Simulation summary

Q: What does r²SCAN give for the orthorhombic Nb4BeC2(023) surface in No. 63?
A: The vacuum work function is 3.82 eV.

Q: What does r²SCAN give for CoBe3 in I4/mmm?
A: The atomic volume is 8.3 Å3/atom.

Task: estimate the r²SCAN result for orthorhombic HfMoMn in No. 74.
Answer: largest site-resolved magnetic moment 2.53 μB, magnetic polarization J 0.00 T, magnitude of the spin polarization at the Fermi level 0.00 % and magnetic energy difference ΔE = E_other − E_FM (lowest-energy other order) -64 meV per magnetic atom

Q: What does AFQMC on cohesion (against r²SCAN) give for wurtzite GaN in P63mc?
A: The change in cohesive energy on going from DFT to auxiliary-field QMC is 0.14 eV/atom.

Q: What does r²SCAN give for CuNi3O6 in P-1?
A: The K_0 is 110 GPa.

Task: estimate the r²SCAN result for orthorhombic Ga4GeO7 in No. 31.
Answer: formation energy from the elements -1.82 eV/atom

Q: What does r²SCAN+DMFT at 600 K with a fixed double counting, paramagnetic give for orthorhombic YTiB4 in No. 55 (double counting: fixed, bands: r2scan, kelvin: 600)?
A: The DMFT bandgap E_g in the PM phase is 0.0 eV, the DMFT mass enhancement 1/Z is 1.16, the γ per formula unit (DMFT) is 7.5 mJ/(mol K²), the largest dynamically screened local magnetic moment along a single axis in the paramagnetic phase (DMFT) is 0.17 μB and the maximum instantaneous local moment along a single axis (DMFT) is 1.52 μB.

Q: What does PBEsol+DMFT at 600 K with a fixed double counting, paramagnetic give for cubic FeAl12 in No. 204?
A: The DMFT bandgap E_g in the PM phase is 0.0 eV, the DMFT mass enhancement 1/Z is 1.11, the γ per formula unit (DMFT) is 11.2 mJ/(mol K²), the maximum instantaneous local moment along a single axis (DMFT) is 1.75 μB and the largest dynamically screened local magnetic moment along a single axis in the paramagnetic phase (DMFT) is 0.18 μB.

Task: estimate the r²SCAN result for monoclinic Ba2P7Br in No. 11.
Answer: calculated bandgap 1.85 eV

Q: What does r²SCAN+rVV10 give for the (201) surface of SF6 in C2/m?
A: The surface formation energy is 0.11 J/m2.

Q: What does r²SCAN give for the NiAs-type MnTe(10-11) surface?
A: The surface formation energy is 0.48 J/m2.

Task: estimate the PBEsol+DMFT at 600 K with a fixed double counting, paramagnetic result for hexagonal NbFe6Ge6 in No. 191.
Answer: DMFT bandgap E_g in the PM phase 0.0 eV, DMFT mass enhancement 1/Z 2.88, γ per formula unit (DMFT) 222.8 mJ/(mol K²), maximum instantaneous local moment along a single axis (DMFT) 2.03 μB and largest dynamically screened local magnetic moment along a single axis in the paramagnetic phase (DMFT) 1.21 μB

Task: estimate the r²SCAN result for hexagonal Hf4Al3 in No. 191.
Answer: formation energy from the elements -0.45 eV/atom

Q: What does r²SCAN give for the (11-1) surface of LaNiGa in P21/c (no spin)?
A: The surface formation energy is 1.19 J/m2.

Q: What does G0W0's levels and their symmetry (from r²SCAN, with HSE06's spin-orbit coupling) give for tetragonal TiZn2Sn in No. 123 (start: r²SCAN)?
A: The energy margin of the class assignment at the G0W0 level is 1.69 eV.

Q: What does r²SCAN give for cubic Y3GaN in No. 221?
A: The net magnetic moment μ is 0.00 μ_B/atom.

Q: What does HSE06 give for orthorhombic BaMnGeS4 in No. 43?
A: The calculated minimum direct energy gap is 3.19 eV.

Task: estimate the r²SCAN+rVV10 result for the tetragonal MgHgCd2Se4(101) surface in No. 121.
Answer: surface formation energy 0.60 J/m2

Q: What does r²SCAN+rVV10 give for tetragonal Ag2MgSiSe4 in No. 82?
A: The total (electronic + ionic) dielectric constant is 8.6.

Q: What does r²SCAN give for orthorhombic HoFeO3 in No. 62 (remark: 4f moments left out)?
A: The largest site-resolved magnetic moment is 3.80 μB, the magnetic polarization J is 0.00 T and the magnetic energy difference ΔE = E_other − E_FM (lowest-energy other order) is -280 meV per magnetic atom.
Measurements on HoFeO3 (Pnma) find an ordered moment of 7.25 μB (for Ho, 1.25 K) and a saturation magnetisation of 0.00917 T (orthoferrite (perovskite), 298 K, weak net moment of canted antiferromagnet).

Task: estimate the r²SCAN result for tetragonal Ti2Ag in No. 139.
Answer: net magnetic moment μ 0.00 μ_B/atom

Q: What does derived from DFT (r²SCAN) give for orthorhombic Bi2Au4O5 in No. 52?
A: The E_g (r2SCAN starting point of G0W0) is 1.27 eV.

Task: estimate the the RPA on formation and cohesion (on r²SCAN's orbitals) result for LiScF4 in I41/a.
Answer: RPA formation energy -3.84 eV/atom and RPA cohesive energy 5.22 eV/atom

Task: estimate the r²SCAN+rVV10 result for orthorhombic Ag3PSe4 in No. 31.
Answer: formation energy from the elements -0.14 eV/atom

Task: estimate the r²SCAN result for anti-rutile Ti2N.
Answer: calculated bandgap 0.00 eV

Task: estimate the PBEsol+DMFT at 600 K with a fixed double counting, paramagnetic result for tetragonal Ti3Te2 in No. 139.
Answer: DMFT bandgap E_g in the PM phase 0.0 eV, DMFT mass enhancement 1/Z 1.28, γ per formula unit (DMFT) 13.1 mJ/(mol K²), maximum instantaneous local moment along a single axis (DMFT) 1.69 μB and largest dynamically screened local magnetic moment along a single axis in the paramagnetic phase (DMFT) 0.28 μB

Task: estimate the PBEsol result for Cr2AlC MAX phase in P63/mmc.
Answer: net magnetic moment μ 0.00 μ_B/atom

Q: What does r²SCAN give for monoclinic SrSm3Mn4O12 in No. 6 (remark: 4f moments left out)?
A: The net magnetic moment μ is 0.75 μ_B/atom.

Task: estimate the r²SCAN result for cubic Fe7Al in No. 229.
Answer: K_0 173 GPa

Task: estimate the r²SCAN result for CsCuO2 in Cmcm.
Answer: atomic volume 21.9 Å3/atom
When CsCuO2 (Cmcm) is measured, the volume is 21.59 Å³/atom (diffraction).

Task: estimate the G0W0 with spin-orbit coupling result for rhombohedral BaZr(BO3)2 in No. 167.
Answer: calculated bandgap 7.27 eV

Task: estimate the r²SCAN+rVV10 result for orthorhombic BaSi2O2N2 in No. 60.
Answer: atomic volume 13.1 Å3/atom
When BaSi2O2N2 (Pbcn) is measured, the volume is 13.27 Å³/atom (diffraction).